δ-Al3Ni2, Co substitutional on Ni (CoNi), 1/18 substitution; r²SCAN; DOS near E_F (about ±0.4 eV): 0.279 states/eV per atom
monoclinic EuPt2Si2 [C2/m, no. 12], As substitutional on Si (AsSi), 1/12 substitution; r²SCAN; DOS near E_F (about ±0.4 eV): 1.110 states/eV per atom; M_tot per cell: 0.009 Bohr magnetons; largest local spin magnetic moment μ_spin: 6.752 Bohr magnetons
tetragonal Sc2NiIn8 [P4/mmm, no. 123]; GGA-PBEsol; DOS near E_F (about ±0.4 eV): 0.402 states/eV per atom
NbRh [P4/mmm], V substituting for Nb, 1 in 16; GGA-PBEsol; DOS near E_F (about ±0.4 eV): 0.847 states/eV per atom
tetragonal Rb5Hg19 [I4/m, no. 87], Au substitutional on Hg (AuHg) (4-fold site), 1/19 substitution; r²SCAN; DOS near E_F (about ±0.4 eV): 0.324 states/eV per atom
orthorhombic UReB4 [Cmmm, no. 65], Nb substitutional on U (NbU), 1/4 substitution; r²SCAN; DOS near E_F (about ±0.4 eV): 0.559 states/eV per atom
tetragonal InBi (indium bismuthide) [P4/nmm, no. 129], Ge substitutional on In (GeIn), 1/16 substitution; HSE; DOS near E_F (about ±0.4 eV): 0.288 states/eV per atom
FeAl [Pm-3m]; r²SCAN; DOS near E_F (about ±0.4 eV): 1.034 states/eV per atom; spin polarisation near the Fermi level: -79.13 %; largest local spin magnetic moment μ_spin: 0.875 Bohr magnetons; vs experiment: ordered moment = 0 μB (for Fe)
hexagonal TaWMoP3 [P-6m2, no. 187], Zr substitutional on Ta (ZrTa) (site 1 of 2), 1/6 substitution; SCAN+rVV10; DOS near E_F (about ±0.4 eV): 0.403 states/eV per atom
GaGe2Bi [I-42d]; HISS; DOS near E_F (about ±0.4 eV): 0.045 states/eV per atom
Au4In5Sn3 [R3m]; rSCAN; DOS near E_F (about ±0.4 eV): 0.332 states/eV per atom
orthorhombic Mg5YPt [Cmcm, no. 63], Zn substitutional on Pt (ZnPt), 1/6 substitution; optB88-vdW; DOS near E_F (about ±0.4 eV): 0.467 states/eV per atom
orthorhombic V2MoB4 [Immm, no. 71], C substitutional on B (C(B)) (9-fold site), 1/20 substitution; LDA; DOS near E_F (about ±0.4 eV): 0.427 states/eV per atom
trigonal Hf4Cr2CN5 [P-3m1, no. 164], neutral C vacancy (VC), supercell of 48 atoms; r²SCAN; DOS near E_F (about ±0.4 eV): 0.271 states/eV per atom; spin polarisation near the Fermi level: 5.67 %; M_tot per cell: 22.35 Bohr magnetons; largest local spin magnetic moment μ_spin: 2.621 Bohr magnetons
TaN [P-62m], Ag substituting for Ta (3-fold site), 16.7% Ag; r²SCAN; DOS near E_F (about ±0.4 eV): 0.315 states/eV per atom
TiCu3S4 [P-43m], Se substituting for S, 1 in 16; SOGGA; DOS near E_F (about ±0.4 eV): 0.683 states/eV per atom